HSE03 run on NbPtGe (010) (P21/m), 5.8 Å slab finished: calculated band-gap energy = 0.00 eV; vs experimental value: bulk NbPtGe (Pnma): band gap = 0 eV (metallic, no gap)
rVV10 run on Mg3Y3Pt2Al (10-10) (P-62m), 19.3 Å slab finished: calculated band-gap energy = 0.00 eV
HSE06 run on Ag6Al (11-20) (R-3), 11.3 Å slab finished: calculated band-gap energy = 0.00 eV
HISS run on Cd2SnO4 (Pbam) finished: calculated band-gap energy = 3.04 eV
r²SCAN+D3(BJ) run on Mg3N2 (R-3c), (11-20) surface, 10.8 Å film finished: calculated band-gap energy = 0.86 eV; vs experimental value: bulk Mg3N2 (Ia-3): band gap = 2.8 eV
HISS run on In3Ga2P2As3 (010) (Cm), 8.2 Å slab finished: calculated band-gap energy = 2.01 eV
r2SCAN run on Hf2AuSi2 (P4/mbm) finished: calculated band-gap energy = 0.00 eV
PBEsol run on ZrSe2 (Pca21), (100) surface, 13.3 Å film finished: calculated band-gap energy = 0.78 eV; vs experimental value: bulk ZrSe2 (P-3m1): band gap = 1.18 eV
r2SCAN run on PbHfO3 (R-3), (11-20) surface, 8.5 Å film finished: calculated band-gap energy = 3.86 eV; vs experimental value: bulk PbHfO3 (perovskite, Pbam): band gap = 3.4 eV (optical measurement)
HSEsol run on SeO2 (P41212) finished: calculated band-gap energy = 3.60 eV
PBEsol run on CaZnGa3, (100) film, about 8 Å thick, with Eu for the outermost Ca finished: calculated band-gap energy = 0.00 eV
revPBE0 run on Cs2MgBr2Cl2 (I4/mmm) finished: calculated band-gap energy = 6.17 eV